ordered HfS$_{1.6}$Se$_{0.4}$ [No. 12], 2D slab, 2 layers | HSE06+D3(BJ) | calculated band gap 1.78 eV [experiment: bulk HfS1.6Se0.4 (alloy, P-3m1): band gap 1.73 eV (300 K, optical absorption edge)]
Sc$_{3}$Pd$_{2}$Al$_{3}$Si [No. 189], (10-10)-oriented surface, 12.2 Å film | HSE06 hybrid DFT | calculated band gap 0.00 eV
Ga$_{6}$PAs$_{5}$ [No. 5], (100)-oriented surface, 17.9 Å film | HSE12 | ionization potential 5.53 eV
ordered K$_{0.5}$Na$_{0.5}$TlCl$_{4}$ [No. 82] | DFT (PBEsol) | electron effective mass 0.52 m_e
rock-salt LaS [No. 225] | r2SCAN+SOC | density of states within about 0.4 eV of the Fermi level 0.544 states/eV per atom
ZrCo$_{6}$Ge$_{6}$ [No. 71], $\mathrm{As_{Ge}}$ (site 3 of 3), 1 in 12 | HSE06 hybrid DFT (remark: doubtful: it includes the strain energy of another functional's geometry) | substitution energy -0.12 eV
Y$_{3}$ScO$_{6}$ [No. 148], $\mathrm{As_{Sc}}$ (site 1 of 2), 1 in 4 | r2SCAN meta-GGA | substitution energy 8.10 eV
CdZn3Se3Te [R3m], Ag substituting for Cd, 1 in 4 | r2SCAN meta-GGA | substitution energy 1.73 eV
Ti$_{2}$IrGe$_{2}$ [No. 128], (101)-oriented surface, 9.6 Å film | r2SCAN meta-GGA | surface energy 1.31 J/m2
CuHg$_{2}$GaSe$_{4}$ [No. 121], $\mathrm{Sb_{Hg}}$, 1 in 8 | r2SCAN meta-GGA | substitution energy 1.76 eV
La2Au7Al3 [P2/m] | r2SCAN meta-GGA | density of states within about 0.4 eV of the Fermi level 0.433 states/eV per atom
AlB2-type HfB2 [P6/mmm] | HSE03 | density of states within about 0.2 eV of the Fermi level 0.091 states/eV per atom